DFT results

K2 La8 O8 Te5 [I4/mmm, no. 139]
functional: r²SCAN
average volume per atom: 23.9 A^3/atom

Hf2 N4 Tl3 Zr4 [P-6m2, no. 187]
functional: r²SCAN
net spin moment: 0.00 μB per atom

Co2 O8 Pt3 [R-3m, no. 166]
functional: r²SCAN+U
largest atomic magnetic moment: 2.44 μ_B
magnetisation μ0M: 0.00 T
ferromagnetic stabilization energy relative to the lowest competing magnetic order: -10 meV per magnetic atom

RbSc3Th2Se6 [P-3m1], (0001) surface
functional: r²SCAN
E_surf: 0.45 J/m^2

Li6 O48 Sb17 Ta1 [P1, no. 1]
functional: HSE06
net spin moment: 0.00 μB per atom

B3 Hf2 Na1 Sn1 [P-6m2, no. 187]
functional: r²SCAN
average volume per atom: 14.9 A^3/atom

α-quartz-type GaAsO4 [P3121]
functional: r²SCAN+rVV10
interband spacing to the next-higher band at the electron band edge: 1.94 eV
minimum splitting between the top two valence bands near the VBM: 0.00 eV
lowest hole effective mass in any crystal direction: 9.97 mₑ
largest principal effective mass of holes: 14.61 mₑ
abs(Ev↑ − Ev↓): 0.00 eV
energy separation between the highest and second-highest valence bands at the VBM k-point: 0.02 eV

iron(II) oxide (FeO) [C2/m, no. 12]
functional: r²SCAN
calculated band-gap energy: 0.31 eV

Co1 Ga2 Ru1 Y2 (011) [Pmc21, no. 26]
functional: r²SCAN
non-dissociative N2 adsorption energy with the r2SCAN functional: -1.54 eV

As1 Cs1 Sc2 Te3 Th1 [R3m, no. 160]
functional: r²SCAN
ρ_calc: 6.13 g/cm³
energy above the lowest-energy combination of other phases: 58 meV/atom
E_coh: 4.47 eV per atom
electronic DOS g(EF): 0.46 per eV per atom

Li2BeZnGa2As4 [P-4m2]
functional: r²SCAN+rVV10
E_f: -0.49 eV per atom

Al1 Ba1 La5 O2 Sn1 [P4/mmm, no. 123]
functional: PBEsol
shear modulus G: 37 GPa
Young's modulus: 93 GPa

orthorhombic CaGe2O5, N-on-O substitution (NO)
functional: the study of a defect in DD-RSH-CAM (with r²SCAN's lattice and size correction)
EC − ED (DD-RSH-CAM): 3.89 eV
EA − E_VBM of the defect (DD-RSH-CAM): 3.79 eV
deepest defect level from the nearest band edge (DD-RSH-CAM): 2.75 eV

silver tellurite (Ag2TeO3) [P21/c, no. 14]
functional: r²SCAN
net spin moment: 0.00 μB per atom

Fe1 Rb1 Se2 (130) [C2/c, no. 15]
functional: r²SCAN+rVV10
E_surf: 0.29 J/m^2

lanthanum oxynitrate (LaO(NO3)) [P-62m, no. 189]
functional: r²SCAN
K0: 85 GPa

Ca1 Ni2 O4 [Cmcm, no. 63]
functional: r²SCAN
remark: the magnetic order is undecided
largest atomic magnetic moment: 0.92 μ_B
magnetisation μ0M: 0.34 T
magnitude of the spin polarisation P at the Fermi energy: 100 %
ferromagnetic stabilization energy relative to the lowest competing magnetic order: 4 meV per magnetic atom

Ba3 Pt1 Te2 (100) [Fddd, no. 70]
functional: the study of adsorption in HSE06 (starting from r²SCAN's structures)
DFT-HSE06 adsorption energy of atomic hydrogen: 0.01 eV

Rh2ZnIn [Fm-3m], (111) surface
functional: r²SCAN+rVV10
E_surf: 2.40 J/m^2

BaSnS2 [P21/c]
functional: HSE06+D3
average volume per atom: 28.3 A^3/atom
experiment: volume = 28.57 Å³/atom (diffraction)

Cs2 Nd1 Te4 Y1 [P2/m, no. 10]
functional: HSE06
remark: 4f levels left out
calculated band-gap energy: 1.96 eV

Hg3 Ni7 Ti1 [P-3, no. 147]
functional: r²SCAN
E_f: 0.00 eV per atom

Ba3 O5 Ti1 [I4/mcm, no. 140]
functional: HSE06
calculated band-gap energy: 4.23 eV

Mg5Sn2Se3I8 [P-3m1], interstitial H
functional: the study of a defect (r²SCAN+rVV10, against HSE06's band edges)
ΔEf of the defect at midgap under optimal growth conditions for its formation: 1.56 eV